{"compound": "AgAu2Fe4", "space_group": "Cmmm", "method": "PET-OMat-S (machine-learned potential)", "heat of formation [eV atom⁻¹]": 0.2}
{"compound": "BBrO3Sn2", "space_group": "P321", "method": "AM05", "remark": "without LO-TO splitting", "ω_max(Γ) [cm⁻¹]": 1208}
{"compound": "CdHg4MgTe8Zn2", "space_group": "Cm", "method": "PET-OMat-S (machine-learned potential)", "volume [A^3/atom]": 35}
{"compound": "BBe2F2KO3", "space_group": "R32", "method": "DFT (PBEsol)", "unit cell dimension a [angstrom]": 4.432, "unit-cell parameter c [angstrom]": 18.80, "crystal density [g/cm3]": 2.397, "average nearest-neighbor distance [angstrom]": 1.598, "experiment": "a = 4.429 Å (R32 layered structure, 300 K, synchrotron powder XRD), density = 2.4 g/cm³ (single crystal)"}